| Crystal | Space group | Functional | Result | lab value |
|---|---|---|---|---|
| sodium ditungstate | #64 | HSEsol | theoretical band gap 5.5 eV | - |
| monoclinic CuMnO₂ | - | r2SCAN, Reuss's bound, as under hydrostatic pressure | bulk elastic modulus 111 GPa | bulk modulus 116 GPa (monoclinic distorted delafossite, powder, synchrotron XRD in diamond anvil cell) |
| spinel LiTi₂O₄ | #227 | optB86b-vdW | volume per atom 11 Å^3/atom | volume 10.55 Å³/atom (diffraction) |
| half-Heusler ZrCoSb | #216 | B3LYP | theoretical direct gap E_g^dir 2.88 eV | - |
| cesium thiocyanate | #62 | HSE06+D3 | C33 31.0 GPa; C44 1.8 GPa; C66 3.1 GPa | - |
| vacancy-ordered double perovskite rubidium hexabromostannate | #225 | r2SCAN+rVV10 | unit cell dimension a 10.588 Å | a = 10.58 Å (K2PtCl6 type) |
| hauerite (manganese disulfide) | #205 | vdW-DF3-opt2 | C33 362 GPa; C44 79.8 GPa; C66 79.8 GPa | - |
| antifluorite sodium sulphide | - | r2SCAN-L | unit cell dimension a 6.466 Å | a = 6.539 Å (antifluorite) |
| YCu₂ | #74 | HSE06+D3 | volume per atom 17 Å^3/atom | volume 18.07 Å³/atom (diffraction) |
| CrB-type yttrium monosilicide | #63 | vdW-DF3-opt2 | unit cell dimension a 4.256 Å; lattice constant b 10.503 Å; lattice parameter c 3.823 Å | a = 4.25, c = 3.83 Å (on the paper's own axes) |
| tetragonal Nb₅Ge₃ | - | vdW-DF3-opt2 | formation enthalpy -0.5 eV per atom | - |
| MgAl2O4 spinel | Fd-3m | RPBE | C33 243 GPa; C44 138 GPa; C66 138 GPa | C44 154 GPa (spinel, 298 K) |